First-principles data

[DFT-HSE06] NiAs-type MgTe: volume = 26 Å3/atom; vs experiment: MgTe (P63mc): volume 32.42 Å³/atom (diffraction)